Calculated properties

## 2H-GaP, (11-20) surface plane, 3.8-Å-thick slab
HSE06@PBE results
calculated VBM–CBM gap: 2.7 eV
measured: GaP (wurtzite, P63mc): band gap = 2.13 eV (nanostructure, 4 K)

## ordered GaTe0.25Se0.75, atomically thin sheet
PBE+D3(BJ) results
remark: doubtful: it includes the strain energy of another functional's geometry
ΔE_mix vs. isostructural 2D GaTe and 2D GaSe: 12.28 meV/atom